{"compound": "SrSnHfTiO6", "space_group": "F-43m", "method": "DFT-PBEsol", "a-axis length [Å]": 7.989, "ρ [g/cm3]": 6.887, "mean nearest-neighbor separation [Å]": 2.132}
{"compound": "alpha-tungsten carbide", "system": "biaxially strained by +3% in the (0001) plane", "method": "DFT-PBE", "a-axis length [Å]": 3.012, "lattice parameter c [Å]": 2.820, "ρ [g/cm3]": 14.68, "mean nearest-neighbor separation [Å]": 2.239, "minimum first-shell distance around C [Å]": 2.239, "longest C bond length in the first coordination shell [Å]": 2.239, "measured": "unstrained WC (α, hexagonal, P-6m2): a = 2.906, c = 2.839 Å, density = 15.7 g/cm³ (293 K)"}
{"compound": "Ge2SbAsTe5", "space_group": "P3m1", "method": "rev-vdW-DF2", "a-axis length [Å]": 4.212, "lattice parameter c [Å]": 16.89, "ρ [g/cm3]": 6.269, "mean nearest-neighbor separation [Å]": 2.957}
{"compound": "InAlAsSb", "space_group": "Pmm2", "method": "DFT-PBE", "a-axis length [Å]": 4.357, "lattice parameter b [Å]": 4.377, "lattice parameter c [Å]": 12.32, "ρ [g/cm3]": 4.784, "mean nearest-neighbor separation [Å]": 2.643, "minimum first-shell distance around As [Å]": 2.537}
{"compound": "MnP-type nickel germanide", "method": "DFT-PBEsol", "a-axis length [Å]": 5.315, "lattice parameter b [Å]": 3.439, "lattice parameter c [Å]": 5.730, "ρ [g/cm3]": 8.329, "mean nearest-neighbor separation [Å]": 2.322, "minimum first-shell distance around Ni [Å]": 2.322, "measured": "a = 5.4, b = 3.45, c = 5.85 Å (powder, X-ray diffraction, on the paper's own axes)"}
{"compound": "VF2", "space_group": "P42/mnm", "system": "-0.5% biaxial strain in the (001) plane", "method": "DFT-PBE", "a-axis length [Å]": 4.805, "lattice parameter c [Å]": 3.300, "ρ [g/cm3]": 3.877, "mean nearest-neighbor separation [Å]": 2.086, "minimum first-shell distance around F [Å]": 2.086, "longest F bond length in the first coordination shell [Å]": 2.108, "measured": "unstrained VF2 (P42/mnm): density = 3.96 g/cm³ (293 K); unstrained VF2 (rutile, P42/mnm): a = 4.8, c = 3.24 Å (X-ray diffraction)"}
{"compound": "V2Cu5O6", "space_group": "P1", "method": "PBE+U", "a-axis length [Å]": 5.329, "lattice parameter b [Å]": 5.341, "lattice parameter c [Å]": 5.792}
{"compound": "InGaO3", "space_group": "R32", "system": "biaxially strained by -1.2% in the (0001) plane", "method": "DFT-PBE", "a-axis length [Å]": 5.281, "lattice parameter c [Å]": 14.28, "ρ [g/cm3]": 6.721, "mean nearest-neighbor separation [Å]": 2.047, "minimum first-shell distance around O [Å]": 1.994, "longest O bond length in the first coordination shell [Å]": 2.103}
{"compound": "Ge2Si", "space_group": "P3m1", "method": "DFT-PBE", "a-axis length [Å]": 4.006, "lattice parameter c [Å]": 19.58, "ρ [g/cm3]": 4.231, "mean nearest-neighbor separation [Å]": 2.431, "smallest separation between any silicon atom and another atom [Å]": 2.361}
{"compound": "GeSb2Se2Te2", "space_group": "R3m", "system": "biaxially strained by -1.6% in the (0001) plane", "method": "rev-vdW-DF2", "a-axis length [Å]": 4.095, "lattice parameter c [Å]": 40.62, "ρ [g/cm3]": 6.159, "mean nearest-neighbor separation [Å]": 2.863, "minimum first-shell distance around Te [Å]": 2.797, "longest Te bond length in the first coordination shell [Å]": 3.174}
{"compound": "SiC", "space_group": "R3m", "method": "DFT-PBEsol", "a-axis length [Å]": 2.861, "lattice parameter c [Å]": 35.52, "ρ [g/cm3]": 3.174, "mean nearest-neighbor separation [Å]": 1.813, "minimum first-shell distance around C [Å]": 1.536, "longest C bond length in the first coordination shell [Å]": 1.894, "measured": "SiC (hexagonal, P63mc): density = 3.2 g/cm³ (300 K)"}
{"compound": "pyrite-type palladium diselenide", "method": "DFT-PBE", "a-axis length [Å]": 6.268, "ρ [g/cm3]": 7.131, "mean nearest-neighbor separation [Å]": 2.499, "measured": "PdSe2 (distorted pyrite-type orthorhombic, Pbca): density = 6.77 g/cm³"}